Computed values

Sn3SiO8 (Immm)
functional: GGA-PBE
m_h* (harmonic average over directions): 1.411 m_0
isotropic shear modulus μ (Hill approximation): 71.83 GPa
aggregate Young's modulus Y (VRH): 189.6 GPa

GaAl4Sb5 (R3m)
functional: GGA-PBE
ΔE_f: -0.2 eV per atom

BaSrHfTiO6 (P4_2/mmc)
functional: GGA-PBE
ΔE_f: -3.2 eV per atom

YAlGaN3 (P3m1)
functional: PET-OMAD-S (machine-learned potential)
ΔE_f: -1.0 eV per atom

InBiSe (P3m1), ε_biax = -0.8% in the (0001) plane
functional: PBE+D3(BJ)
density of electronic states g(E) within roughly 0.4 eV on either side of the Fermi level: 0.551 states/eV per atom

Au2Ni3Sb2 (Cm)
functional: r²SCAN
density of electronic states g(E) within roughly 0.2 eV on either side of the Fermi level: 0.554 states/eV per atom

Pb2SSe (R-3m), at 0.5 GPa
functional: HSE06
computed smallest direct gap: 0.693 eV
measured: PbS0.5Se0.5 (alloy, Fm-3m) at ambient pressure: band gap 0.33 eV (300 K)

SnS2, sheet, +1% uniaxial strain along a shortest lattice vector
functional: r2SCAN+D3(BJ)
electron affinity χ: 5.2 eV

Nb3CN2 (Pmmn)
functional: GGA-PBE
distance from carbon to the furthest atom in its first coordination sphere: 2.215 Å

hexagonal close-packed Pt
functional: EAM (force field)
total energy with respect to the face-centered cubic phase: 3.00 meV per atom

MoRe (P3m1), under 16 GPa
functional: GGA-PBE
density of electronic states g(E) within roughly 0.2 eV on either side of the Fermi level: 1.093 states/eV per atom
mean magnitude of the group velocity on the Fermi surface: 3.843 10⁵ m/s

Li2VNbO6 (R-3)
functional: GGA-PBEsol
m_h* (harmonic average over directions): 1.964 m_0

TaW2 (I4/mmm)
functional: GGA-PBEsol
atomic volume: 16 Å^3/atom

ScAlN2 (R-3m)
functional: GGA-PBE
atomic volume: 10 Å^3/atom

brookite TiO2 (Pbca), under +3.6% shear between [010] and [001]
functional: WC
computed band gap: 2.3 eV
measured: unstrained TiO2 (brookite, Pbca): band gap 3.2 eV (approximate)

SnSiO4 (Cmmm), +6.75% shear strain between [100] and [010]
functional: rigid-ion Morse (force field)
strain-induced change in total energy: 15.17 meV per atom
shearing stress (τ): 7.135 GPa